DFT results

According to evGW0, InGeSe3 (space group P-31m) has a calculated bandgap of 1.67 eV.
According to HSE, CdZn3O4 (space group P3m1) has a calculated bandgap of 1.70 eV. Experiment gives CdZn3O4 (alloy, P63mc) a band gap of 2.46 eV (film, near-band-edge luminescence).
According to HSE, AgN2P (space group I-42d) has a calculated bandgap of 3.40 eV.
At the HSE level, silver nitrate (space group R3m) shows a calculated bandgap of 3.76 eV.